DFT results

Crystal & Space group & System & experimental value & Method & Remark & Result \\
\hline
corundum-type In2O3 & R-3c & - & optical gap = 3.7 eV (corundum (α)) & LDA & - & theoretical electronic band gap 1.11 eV \\
HfSSe & P6$_{3}$mc & - & - & SCAN & - & m$_{e}$* 0.56 m_0 \\
ordered CdSnS$_{0.5}$Te$_{1.25}$Se$_{0.25}$ & P2/m & using the Pb$_{4}$Sn$_{4}$S$_{2}$Te$_{5}$Se cell parameters & - & r²SCAN & - & average nearest-neighbor distance ⟨d$_{NN}$⟩ 3.077 Å; Cd-site bond length averaged over the 6 nearest neighbours 3.057 Å \\
LaYSbP & R3m & - & - & PBEsol & - & ΔH$_{f}$ -1.39 eV/atom \\
Sr$_{2}$IrPtSi$_{2}$ & P-4m2 & - & - & PET-OMat-S (machine-learned potential) & - & minimum optical phonon frequency ω$_{min}$ at the Γ point (imaginary modes negative) 84.59 cm⁻¹ \\
C$_{4}$H$_{20}$B$_{4}$Cl$_{2}$N$_{2}$O$_{6}$ & P-1 & +1.6% [010] uniaxial strain & - & rVV10 & - & elastic strain energy 0.136 meV per atom; uniaxial normal stress (compression negative) 0.287 GPa \\
P$_{2}$Ir$_{2}$O$_{7}$ & Fd-3m & - & - & PBEsol & - & reflectance at 589 nm 29.51 %; real refractive index (589 nm) 2.352; imaginary refractive index (589 nm) 1.453; real refractive index (193 nm) 1.948; imaginary refractive index (193 nm) 2.162 \\
Fe2Pd2Ni3 & C2/m & +1.6% biaxial strain in the (001) plane & - & r²SCAN & - & average DOS within approximately ±0.2 eV of the Fermi level 0.785 states/eV per atom; spin polarisation in the vicinity of the Fermi level -67.42 %; largest atomic spin magnetic moment 3.156 Bohr magnetons \\
TaGe$_{2}$ & Fddd & - & TaGe2 (P6222): volume = 15.79 Å³/atom (diffraction) & PET-OMAD-S (machine-learned potential) & - & cell volume per atom 17.6 Å³ per atom \\
Ti$_{5}$Fe & Cmmm & - & - & LDA & - & average DOS within approximately ±0.2 eV of the Fermi level 1.231 states/eV per atom \\
Al$_{6}$C$_{3}$N$_{2}$ & R-3m & +0.5% [1-100] uniaxial strain & unstrained Al6C3N2 (R-3m): volume = 11.08 Å³/atom (diffraction) & r²SCAN & - & cell volume per atom 11.2 Å³ per atom \\
Ga & R-3m & (0001)-plane biaxial strain: -2.25%, cell clamped out of plane & - & PBEsol & - & average DOS within approximately ±0.4 eV of the Fermi level 0.253 states/eV per atom; mean in-plane stress σ$_{∥}$ (positive = tensile) -3.229 GPa \\
ScGa$_{2}$Al$_{2}$ & I4/mmm & - & - & r²SCAN & - & mass density 4.441 g/cm^3 \\
CaOsF$_{6}$ & R-3m & - & - & HSE06 & - & largest atomic spin magnetic moment 1.233 Bohr magnetons \\
Hf$_{2}$FePtSb$_{2}$ & I-42d & (001)-plane biaxial strain: +2.4%, cell clamped out of plane & - & r²SCAN & doubtful & m$_{e}$* 2.84 m_0 \\
C10H8Br2Cl2N2Pd & P-1 & at 1 GPa & - & rVV10 & doubtful & m$_{h}$* (harmonic average over directions) 3.127 m_0 \\